DFT results

- MgZn7Pd2O10 in Pmm2: DFT (r2SCAN) calculated direct band gap 0.89 eV
- Sc3Zn3O in Fd-3m: DFT (r2SCAN) ΔE_f -1.24 eV/atom
- (130)-oriented tetragonal nickel oxide Ni₄O₅ surface in I4/m: DFT (r2SCAN) E_vac − E_F 4.94 eV
- orthorhombic potassium ferrite in Pna2₁: r²SCAN+U ΔE_f -1.79 eV/atom [observed: KFeO2 (Pbca): formation enthalpy = -691 kJ/mol (298 K, thermochemical tables)]
- monoclinic BiSbTe₄ in Cm, temperature: 600, bands: hse06, carriers: electrons, doping: 19: AMSET without the carriers' screening of phonons (r²SCAN's bands fitted to HSE06's, with spin-orbit coupling) n-type Seebeck coefficient S (10¹⁹ cm⁻³, 600 K, AMSET) -266 μV K⁻¹, maximum n-type power factor at 600 K (AMSET) 16.1 μW/(cm K²), peak n-type thermoelectric power factor S²σ at 600 K along the most favorable axis, from AMSET 25.8 μW/(cm K²), AMSET n-type PF_best/PF_worst at 600 K and the optimal doping for the best axis 3.0, maximum n-type thermoelectric figure of merit at 600 K for an assumed κ_L 0.59
- SnBi2Sb2 in P-3m1: DFT (r2SCAN) ΔE_f 0.05 eV/atom
- trigonal Nb₄C₂NCl₂ in P3̄m1: vdW-DF3-opt2 mean atomic volume 13.8 Å³ per atom
- MoSi2-type Hf2Cu in I4/mmm: r²SCAN+rVV10 ρ 12.71 g/cm^3, formation energy with respect to competing phases -41 meV atom⁻¹, cohesive energy E_c 5.99 eV/atom, Fermi-level density of states 0.47 per eV per atom